* Ca3Pb6BiSb2 (C2/m), on the lattice of Ca3In6BiSb2: DFT-r2SCAN density of electronic states g(E) within roughly 0.4 eV on either side of the Fermi level 0.455 states/eV per atom
* K2SnH6 (P-3m1): MACE-MPA-0 (machine-learned potential) formation enthalpy -0.04 eV per atom
* 2H-gallium(II) sulfide, uniaxial [0001] strain of -1.5%: r2SCAN+D3(BJ) cell length a 3.581 Å, lattice parameter c 15.25 Å, mass density 3.990 g/cm^3, mean NN distance 2.326 Å, smallest first-neighbour distance of gallium 2.326 Å, longest Ga bond length in the first coordination shell 2.431 Å; vs observed: unstrained GaS (P63/mmc): a = 3.59 Å, density = 3.8 g/cm³
* GeSnO4 (Cc): HSE06+BSE binding energy of the lowest zero-momentum exciton 0.997 eV, RI at 589 nm (incl. excitons) 1.831
* iodine trichloride (P-1): rVV10 mean atomic volume 29.8 A^3/atom; vs observed: volume = 30.47 Å³/atom (diffraction)
* Sr3Sc2O5S (P4/mmm), (001) biaxial strain, ε_∥ = +2.25%, ε_⊥ = 0: HSE06+BSE RI at 589 nm (incl. excitons) 2.281
* Nb2Pb (I4/mmm): DFT-HSE06 elastic Debye temperature θ_D 335.2 K
* γ-indium monoselenide, (0001) biaxial strain, ε_∥ = -3%, ε_⊥ = 0: r2SCAN+D3(BJ) mean NN distance 2.614 Å, smallest first-neighbour distance of indium 2.613 Å, longest In bond length in the first coordination shell 2.769 Å
* InAl3AsSb3 (R3m): DFT-HSE06 electron effective mass m* 0.10 m_e
* AuCu2Zn (P4/mmm): PET-OMat-S (machine-learned potential) mean atomic volume 14.0 A^3/atom
* Co2NiAl (P4/mmm): DFT-r2SCAN mean atomic volume 11.3 A^3/atom
* NiCu2In (P4/mmm): DFT-PBEsol K_0 148 GPa